Simulation summary

zinc blende BeSe [F-43m, No. 216], r2SCAN-optimized structure
functional: DD-r2SCANH with spin-orbit coupling
calculated least direct gap: 5.92 eV
measured: smallest direct gap 5.5 eV (zincblende, direct gap at zone centre)

NaS2Yb [R-3m, No. 166]
functional: B3LYP
calculated least direct gap: 1.84 eV

BaF4Mg [Cmc21, No. 36]
functional: HSE06+D3
calculated least direct gap: 9.43 eV
measured: optical gap 9.5 eV (absorption onset from transmission and excitation spectra)

Cs2Hg3S4 [Ibam, No. 72]
functional: hybrid DFT (HSE06)
calculated least direct gap: 2.83 eV
measured: optical gap 2.8 eV (roughly, at an unstated temperature)

Cs2CdSn3Se8 [P212121]
functional: r2SCAN0
calculated least direct gap: 3.19 eV
measured: band gap 2.16 eV (orthorhombic)

tetragonal CsAuCl3 perovskite [I4/mmm], on the r2SCAN+rVV10 structure
functional: G₀W₀@r2SCAN
calculated least direct gap: 1.22 eV

diamond (C)
functional: OFR2
calculated least direct gap: 5.66 eV
measured: smallest direct gap 7.12 eV (diamond, onset of direct absorption, natural diamond, optical absorption)

Ge2Na2Se6Zn [I4/mcm, No. 140], r2SCAN+rVV10 optimized structure
functional: HISS
calculated least direct gap: 2.76 eV

cubic perovskite GeO3Sr
functional: PBE0
calculated least direct gap: 3.51 eV
measured: smallest direct gap 3.5 eV (cubic perovskite)

PbTe3Tl4 [I4/mcm, No. 140], r2SCAN+rVV10 optimized structure
functional: evGW0
calculated least direct gap: 0.59 eV
measured: band gap 0.19 eV (tetragonal, single crystal, ellipsometry / UV-vis diffuse reflectance)

AlBO4Pb [Pnma, No. 62]
functional: DFT-LDA
calculated least direct gap: 2.87 eV

B3Ca4O10Pr [Cm, No. 8]
functional: r2SCAN+D4
remark: 4f levels left out
calculated least direct gap: 5.03 eV

As2Zn3 [P42/nmc, No. 137], r2SCAN-optimized structure
functional: r2SCANh
calculated least direct gap: 0.71 eV
measured: As2Zn3 (I41/acd): band gap 1.0 eV

Pb2V2O5(SeO3)2 [P-1]
functional: HSE06, corrected for spin-orbit coupling
calculated least direct gap: 3.84 eV

red bronze KMo3O9, r2SCAN-optimized structure
functional: G₀W₀@r2SCAN
calculated least direct gap: 1.42 eV

ZnCr2Se4 [Fd-3m]
functional: hybrid DFT (HSE06)
calculated least direct gap: 1.36 eV
measured: optical gap 1.3 eV (spinel, 298 K)